{"compound": "ordered Rb0.5K0.5SbS2", "space_group": "C2", "method": "HSE", "theoretical largest eigenvalue gap in the neighborhood of the Fermi level [eV]": 2.270, "theoretical energy gap between occupied and unoccupied states [eV]": 2.270}
{"compound": "ScPoBr", "space_group": "Pmmn", "method": "revPBE0", "theoretical largest eigenvalue gap in the neighborhood of the Fermi level [eV]": 1.458, "theoretical energy gap between occupied and unoccupied states [eV]": 1.458}
{"compound": "BiGaO3", "space_group": "Pcca", "system": "Cd substituting for Bi, 1 in 8", "method": "HSE", "theoretical largest eigenvalue gap in the neighborhood of the Fermi level [eV]": 3.212, "theoretical energy gap between occupied and unoccupied states [eV]": 0.000}
{"compound": "AgP2BiS6", "space_group": "P-1", "system": "substitutional selenium on the sulfur site (Se(S)) (site 2 of 6), 1-in-24 replacement", "method": "TM", "theoretical largest eigenvalue gap in the neighborhood of the Fermi level [eV]": 1.242, "theoretical energy gap between occupied and unoccupied states [eV]": 1.242, "measured": "undoped AgP2BiS6 (P-1): band gap = 1.7 eV (powder, 295 K, diffuse reflectance)"}
{"compound": "InAl5Sb6", "space_group": "Pm", "method": "r²SCAN+rVV10", "theoretical largest eigenvalue gap in the neighborhood of the Fermi level [eV]": 1.333, "theoretical energy gap between occupied and unoccupied states [eV]": 1.333}
{"compound": "BaBi2F12", "space_group": "P-1", "system": "neutral fluorine-site vacancy (V(F)) (site 5 of 6), supercell of 30 atoms", "method": "SCAN+rVV10", "remark": "doubtful: a label or description may not fit the structure that was computed", "theoretical largest eigenvalue gap in the neighborhood of the Fermi level [eV]": 3.473, "theoretical energy gap between occupied and unoccupied states [eV]": 0.708}
{"compound": "Sr2MgPoO6", "space_group": "C2/m", "system": "neutral antisite polonium on the strontium sublattice (Po(Sr)), supercell of 30 atoms", "method": "r²SCAN", "theoretical largest eigenvalue gap in the neighborhood of the Fermi level [eV]": 1.423, "theoretical energy gap between occupied and unoccupied states [eV]": 0.823}
{"compound": "Zn2Si2P3As", "space_group": "C2", "system": "Sn substituting for As, 1 in 4", "method": "HSE", "remark": "doubtful: the moment doesn't fit the electron count, so bands are partly filled on this k-mesh", "theoretical largest eigenvalue gap in the neighborhood of the Fermi level [eV]": 0.718, "theoretical energy gap between occupied and unoccupied states [eV]": 0.000, "M_tot per cell [Bohr magnetons]": 0.500, "highest spin moment of any atom [Bohr magnetons]": 0.150}
{"compound": "YTiSi2O7", "space_group": "C2", "system": "neutral oxygen-site vacancy (V(O)) (site 2 of 4), supercell of 33 atoms", "method": "r²SCAN", "remark": "doubtful", "theoretical largest eigenvalue gap in the neighborhood of the Fermi level [eV]": 1.581}
{"compound": "Sn3S4Se2", "system": "neutral selenium-site vacancy (V(Se)) in a sheet, supercell of 36 atoms", "method": "GGA-PBEsol", "theoretical largest eigenvalue gap in the neighborhood of the Fermi level [eV]": 0.981, "theoretical energy gap between occupied and unoccupied states [eV]": 0.000}
{"compound": "WMo2S3Se3", "space_group": "P3m1", "method": "HSE06+D3(BJ)", "theoretical largest eigenvalue gap in the neighborhood of the Fermi level [eV]": 1.257, "theoretical energy gap between occupied and unoccupied states [eV]": 1.257}
{"compound": "CsMg4PAs2", "space_group": "P4/mmm", "system": "neutral Cs interstitial, 32-atom cell", "method": "HSE", "theoretical largest eigenvalue gap in the neighborhood of the Fermi level [eV]": 1.406, "theoretical energy gap between occupied and unoccupied states [eV]": 0.000}
{"compound": "NiPtO3", "space_group": "R-3", "method": "HSE", "remark": "not the ground state", "theoretical largest eigenvalue gap in the neighborhood of the Fermi level [eV]": 3.380, "theoretical energy gap between occupied and unoccupied states [eV]": 3.380, "highest spin moment of any atom [Bohr magnetons]": 1.726}
{"compound": "SnS2 (tin disulfide)", "space_group": "R-3m", "method": "DD-r²SCANH", "theoretical largest eigenvalue gap in the neighborhood of the Fermi level [eV]": 2.554, "theoretical energy gap between occupied and unoccupied states [eV]": 2.554, "measured": "SnS2 (P-3m1): band gap = 2.17 eV"}
{"compound": "InGaBAs3", "space_group": "Imm2", "system": "Al substituting for In, 1 in 5", "method": "r²SCAN0", "theoretical largest eigenvalue gap in the neighborhood of the Fermi level [eV]": 1.681, "theoretical energy gap between occupied and unoccupied states [eV]": 1.681}
{"compound": "ScSb5Se3Te6", "space_group": "P1", "system": "neutral tellurium-site vacancy (V(Te)) (site 1 of 6), supercell of 30 atoms", "method": "evGW0@r²SCAN", "theoretical largest eigenvalue gap in the neighborhood of the Fermi level [eV]": 0.858, "theoretical energy gap between occupied and unoccupied states [eV]": 0.858}